Computed values

PBEsol predicts that Ir8In in I4/mmm, no. 139 has an elastic modulus C33 of 528.8 GPa, an elastic modulus C44 of 182.9 GPa, a Hill-averaged Poisson ratio of 0.288, a polycrystalline longitudinal sound velocity of 5.067 km/s, a polycrystalline shear wave velocity of 2.765 km/s and an elastic-constant Debye temperature TD of 375.4 K. r2SCAN predicts that Zr2ZnPd8Ag in Cm (close pair) has a density of states within about 0.4 eV of the Fermi energy of 0.242 states/eV per atom. PBEsol predicts that the (11-20) surface of YbZn2As2 in P-3m1 (4.1 Å film) has a valence band maximum below the vacuum level of 3.75 eV. PBEsol gives a neutral Fr vacancy in FrAt in Pm-3m (32-atom cell) a theoretical largest energy gap near the Fermi level of 2.572 eV and a theoretical ε(lowest unoccupied) − ε(highest occupied) of 0.000 eV. r2SCAN+rVV10+SOC gives Ca-site Ta (Ta_{Ca}) (4-fold site) in Ca5Pd2 in P-1, no. 2 (sublattice concentration 1/20) (remark: doubtful: it includes the strain energy of another functional's geometry) a ΔE_sub of 2.34 eV. HSE06 predicts that neutral interstitial H (H_{i}) in Ca6YSe8 in Fm-3m, no. 225 (supercell of 30 atoms) has a density of states within about 0.4 eV of the Fermi energy of 0.260 states/eV per atom. rVV10 predicts that a sheet of SnSSe in C2/c (3 layers) (remark: doubtful) has an effective mass of electrons of 0.42 m₀. MS1 predicts that a neutral Pd monovacancy (V_{Pd}) (site 1 of 4) in Sc2HfPd9 in P4/mmm, no. 123 (supercell of 24 atoms) has a density of states within about 0.4 eV of the Fermi energy of 0.534 states/eV per atom. r2SCAN+D3(BJ)-ATM gives Se-site Bi (Bi_{Se}) (site 1 of 2) in a sheet of Zr3S2Se4 (sublattice concentration 1/12) a ΔE_sub of 2.99 eV. GAM gives a (11-20)-oriented KBiSeTe surface in R3m, no. 160 (film thickness 6.6 Å) a surface energy per unit area of 0.31 J m⁻². r2SCAN gives ZnCdMnNbO6 in P1, no. 1 a bulk modulus of 149 GPa. HSE06 predicts that a (11-20)-oriented LaTlSSe surface in R3m, no. 160 (film thickness 10.7 Å) has a theoretical band gap of 2.18 eV. HISS gives a (101)-oriented tetragonal NaAlH4 surface (film thickness 4.5 Å) an E_vac − E_CBM of 1.20 eV. r2SCAN-L predicts that Ruddlesden–Popper Sr3Ti2O7 in I4/mmm has a theoretical largest energy gap near the Fermi level of 2.057 eV and a theoretical ε(lowest unoccupied) − ε(highest occupied) of 2.057 eV. In the lab, it shows a band gap of 3.44 eV (powder, 295 K, diffuse reflectance). rVV10 gives a 2D sheet of HfZrTi2S8 in C2/m, no. 12 (1-layer-thick film) a valence band maximum below the vacuum level of 6.27 eV. MS-B86bl predicts that a (001)-oriented CaMgGe surface in Pnma, no. 62 (film thickness 16.6 Å) has an E_vac − E_CBM of 2.21 eV.